formula  symmetry  experiment  theory  volume in a learned potential, at its own relaxed structure [Å³ per atom]  formation energy in a learned potential, at its own relaxed structures [eV per atom]  energy above rivals in a learned potential, at its own relaxed structures [meV per atom]
Ga7O6  P2/m  -  the learned potential PET-MAD, at its own relaxed structure and not DFT's  12.92  -1.442  169
O2Ta  P21/c  O2Ta (I41/a): volume 11.31 Å³/atom (diffraction)  the learned potential PET-MAD, at its own relaxed structure and not DFT's  11.57  -2.836  52
AgNaO2  I41/amd  -  the learned potential PET-MAD, at its own relaxed structure and not DFT's  12.42  -0.794  40
Ga7O10Ta5  Cmmm  -  the learned potential PET-MAD, at its own relaxed structure and not DFT's  16.32  -1.862  149
O8SrV4  P-1  -  the learned potential PET-OMATPES, at its own relaxed structure and not DFT's  12.44  -2.711  65
Ag2CuP  P-1  -  the learned potential PET-MAD, at its own relaxed structure and not DFT's  16.32  -0.008  57
La3Ge2  Cmmm  -  the learned potential PET-MAD, at its own relaxed structure and not DFT's  28.49  -0.793  110
BaTi5GaN2  P-1  -  the learned potential PET-MAD, at its own relaxed structure and not DFT's  20.85  -1.028  111
N4Si2Zr  R-3  -  the learned potential PET-MAD, at its own relaxed structure and not DFT's  12.06  -1.359  96
AgCoRuScSr  P1  -  the learned potential PET-OMATPES, at its own relaxed structure and not DFT's  21.07  -0.221  118
BaO  Cmcm  BaO (cubic, Fm-3m): formation enthalpy -548.1 kJ/mol, or -2.84 eV/atom (298 K)  the learned potential PET-MAD, at its own relaxed structure and not DFT's  21.63  -2.672  119
Cu7Si2  P-3m1  -  the learned potential PET-MAD, at its own relaxed structure and not DFT's  11.62  -0.025  56
Cl5TlZn2  P-1  -  the learned potential PET-MAD, at its own relaxed structure and not DFT's  27.30  -1.346  13
As3LaSi  P21  As3LaSi (Pbca): volume 23.89 Å³/atom (diffraction)  the learned potential PET-MAD, at its own relaxed structure and not DFT's  24.44  -0.804  -11
NbSi  Cmcm  -  the learned potential PET-MAD, at its own relaxed structure and not DFT's  15.23  -0.664  -8
RuS  P4/nmm  -  the learned potential PET-MAD, at its own relaxed structure and not DFT's  18.95  -0.398  117
YRhS3  Pnma  -  the learned potential PET-MAD, at its own relaxed structure and not DFT's  18.13  -1.502  22
Ba3P3Ru  R3m  -  the learned potential PET-MAD, at its own relaxed structure and not DFT's  28.62  -0.777  447
KCd5  P6/mmm  -  the learned potential PET-MAD, at its own relaxed structure and not DFT's  25.59  -0.110  12
CaMnO4Se  P63  -  the learned potential PET-OMATPES, at its own relaxed structure and not DFT's  14.71  -1.851  253
GaO2Sr3  C2/m  -  the learned potential PET-OMATPES, at its own relaxed structure and not DFT's  22.51  -2.062  79
SiAsS  P2/m  -  the learned potential PET-MAD, at its own relaxed structure and not DFT's  25.69  -0.396  36
GaN5Y4  Cmcm  -  the learned potential PET-MAD, at its own relaxed structure and not DFT's  14.35  -1.541  172
MoN2Y  Pnma  -  the learned potential PET-MAD, at its own relaxed structure and not DFT's  12.13  -1.293  -39
Nb10Ni19Si10  P63/mmc  -  the learned potential PET-OMATPES, at its own relaxed structure and not DFT's  12.56  -0.564  53
Cu2MoO5  C2/m  -  the learned potential PET-MAD, at its own relaxed structure and not DFT's  13.27  -1.343  45
SiTi2Zn5  Pbam  -  the learned potential PET-MAD, at its own relaxed structure and not DFT's  14.94  -0.146  198
LaS4Y  Pc  -  the learned potential PET-MAD, at its own relaxed structure and not DFT's  24.92  -2.031  54
CuGa  R-3m  -  the learned potential PET-MAD, at its own relaxed structure and not DFT's  14.73  -0.072  45
Se  P-3m1  Se (P21/c): volume 28.47 Å³/atom (173 K, diffraction); Se (amorphous, vitreous): formation enthalpy 5 kJ/mol (298 K)  the learned potential PET-MAD, at its own relaxed structure and not DFT's  25.47  0.240  244
AgGe  Pmma  -  the learned potential PET-MAD, at its own relaxed structure and not DFT's  20.44  0.104  104
F4Hf  P21/c  F4Hf (C2/c): volume 11.89 Å³/atom (diffraction); F4Hf (monoclinic, C2/c): formation enthalpy -461.4 kcal/mol, or -4.002 eV/atom (298 K)  the learned potential PET-MAD, at its own relaxed structure and not DFT's  11.79  -4.080  -4042